Calculated properties

compound  symmetry  case  method  result  experiment
YGaSe3  R3m  at the lattice parameters of YInSe3  r²SCAN+D3(BJ)  calculated direct gap Eg,dir 0.313 eV  -
LiBiF6  P312  -  DFT-r2SCAN  calculated direct gap Eg,dir 3.673 eV  -
chalcopyrite CuAlSe2  -  -  DFT-HSE06  calculated direct gap Eg,dir 2.277 eV  band gap = 2.7 eV (chalcopyrite, direct)
tetragonal rutile SnO2  -  uniaxial strain ε = +0.8% along [110]  LAK  calculated direct gap Eg,dir 1.879 eV  unstrained SnO2 (P42/mnm): band gap = 3.5 eV (approximate)
BiAsO4  I4_1/a  -  DD-r²SCANH  calculated direct gap Eg,dir 5.305 eV  -
Pb3SnSe4  R-3m  -1% biaxial strain in the (0001) plane  HISS  calculated direct gap Eg,dir 0.509 eV; strain energy per atom 1.486 meV/atom; average in-plane normal stress (+ tensile, − compressive) -0.843 GPa  -
WMo3Te8  Imm2  +1.5% biaxial strain in the (010) plane  optB88-vdW  calculated direct gap Eg,dir 0.846 eV  -
Na3NbS2Se2  Fmm2  -  DFT-r2SCAN  calculated direct gap Eg,dir 1.799 eV  -
Mg2BN2Cl  C2/c  -  B3LYP  calculated direct gap Eg,dir 5.592 eV; arithmetic mean of the Voigt and Reuss shear moduli 30.66 GPa; aggregate Young's modulus Y (VRH) 80.58 GPa; VRH Poisson's ratio 0.314; polycrystalline longitudinal sound velocity 7.119 km/s; transverse elastic wave velocity in the polycrystal 3.707 km/s  -
K2Au2Se3S  Amm2  -  WC  calculated direct gap Eg,dir 1.143 eV  -
AlBN2  Cm  under 1.5 GPa  rev-vdW-DF2  calculated direct gap Eg,dir 3.481 eV  -
Ba2CdSeO6  Fm-3m  -  HSEsol+SOC  calculated direct gap Eg,dir 1.690 eV  -
ordered In0.5Al0.25Ga0.25Se  I-42m  -  DFT-HSE06  calculated direct gap Eg,dir 0.385 eV  -
zinc blende GaN  F-43m  -  HSEsol  calculated direct gap Eg,dir 3.154 eV  band gap = 3.3 eV (zincblende, low temperature)
Sr2LaBiO6  R-3  -  HISS  calculated direct gap Eg,dir 5.273 eV; arithmetic mean of the Voigt and Reuss shear moduli 55.36 GPa; aggregate Young's modulus Y (VRH) 144.0 GPa; C11 224.2 GPa; C12 102.0 GPa; C13 68.80 GPa  -
Li2Bi2O2SSe  P4mm  -  vdW-DF2  calculated direct gap Eg,dir 1.333 eV  -
AsS2  C2/m  -  HSEsol  calculated direct gap Eg,dir 1.952 eV  -
MgHg5Se4Te2  P3m1  -1% (0001) biaxial strain  LC-ωPBE  calculated direct gap Eg,dir 4.134 eV; strain energy per atom 1.919 meV/atom; average in-plane normal stress (+ tensile, − compressive) -1.039 GPa  -
FrK2I2Br  Cm  on the lattice of FrRb2I2Br  mTASK  calculated direct gap Eg,dir 7.779 eV  -
F  P6_3/m  under 4 GPa  LMBJ  calculated direct gap Eg,dir 9.154 eV  -
Rb2AuH5  I4mm  -  LMBJ  calculated direct gap Eg,dir 2.818 eV  -
Rb3SeF  Pm-3m  -  DD-RSH-CAM  calculated direct gap Eg,dir 3.878 eV  -
Sr2OIBr  Ima2  -  r²SCAN+SOC  calculated direct gap Eg,dir 3.985 eV  -
Ba2CdTeO6  R-3  +3.6% (0001) biaxial strain  TASK  calculated direct gap Eg,dir 2.336 eV  unstrained Ba2CdTeO6 (I4/m): band gap = 3.3 eV (powder, diffuse reflectance)
ordered InTe0.25Se0.5S0.25  Cm  -4.5% (100) biaxial strain  DFT (LDA)  calculated direct gap Eg,dir 0.756 eV  -
MgZn2O3  P-3m1  -  DFT-HSE06  calculated direct gap Eg,dir 3.598 eV  MgZn2O3 (alloy, P63mc): band gap = 3.99 eV (film, optical transmission)
antimonselite (Sb2Se3)  -  -  RS-DDH  calculated direct gap Eg,dir 1.284 eV  smallest direct gap = 1.22 eV
Li4RaSb2  R-3m  -  DD-r²SCANH  calculated direct gap Eg,dir 1.869 eV  -
ordered MgSn0.5Si0.5N2  I-42m  uniaxial strain ε = -1.5% along [100]  r²SCANh  calculated direct gap Eg,dir 3.081 eV  -
orthorhombic perovskite LaYO3  -  -2.4% (001) biaxial strain  mBEEF  calculated direct gap Eg,dir 4.853 eV  -
ScO2  C2/m  -  mBJ  calculated direct gap Eg,dir 4.943 eV  -
MgHg2Se3  Cmc21  -  Hartree-Fock  calculated direct gap Eg,dir 7.093 eV  -